{"formula": "TaTi₃N₂", "sg": "Cmcm", "xc": "r²SCAN", "volume per atom [A^3/atom]": 13}
{"formula": "Al₁₀Rh₂Nd", "sg": "Cmcm", "xc": "r²SCAN", "volume per atom [A^3/atom]": 16}
{"formula": "PbAuO2", "sg": "P-1", "xc": "r²SCAN", "volume per atom [A^3/atom]": 17}
{"formula": "W2C", "sg": "P-31m", "xc": "r²SCAN", "volume per atom [A^3/atom]": 12}
{"formula": "ZnCsP", "sg": "P6₃/mmc", "xc": "r²SCAN", "volume per atom [A^3/atom]": 28}
{"formula": "Lu2UO6", "sg": "Immm", "xc": "HSE", "volume per atom [A^3/atom]": 12}
{"formula": "BiHf", "sg": "Cmcm", "xc": "rev-vdW-DF2", "volume per atom [A^3/atom]": 24}
{"formula": "Ga₂CaS₄", "sg": "P2₁/c", "experimental value": "volume = 22.55 Å³/atom (270 K, diffraction)", "xc": "HSE", "volume per atom [A^3/atom]": 23}
{"formula": "HfMoSb4", "sg": "Cm", "xc": "LDA", "volume per atom [A^3/atom]": 22}
{"formula": "ZnOs₂Ti₃", "sg": "P3̄m1", "xc": "r²SCAN", "volume per atom [A^3/atom]": 15}
{"formula": "ordered PtSe₀.₂₅S₀.₇₅", "sg": "P4̄m2", "xc": "r²SCAN", "volume per atom [A^3/atom]": 19}
{"formula": "Y₂Si₃", "sg": "Imm2", "xc": "r²SCAN", "volume per atom [A^3/atom]": 21}
{"formula": "Sn₂Ti₃O₁₀", "sg": "Cmm2", "xc": "r²SCAN", "volume per atom [A^3/atom]": 11}
{"formula": "WVMg₂O₆", "sg": "P1", "xc": "r2SCAN+U", "volume per atom [A^3/atom]": 11}
{"formula": "β-MnS", "sg": "F4̄3m", "experimental value": "volume = 21.95 Å³/atom (diffraction)", "xc": "r2SCAN+rVV10", "volume per atom [A^3/atom]": 21}
{"formula": "GaNd₃Te₂", "sg": "C2/m", "xc": "HSE", "volume per atom [A^3/atom]": 31}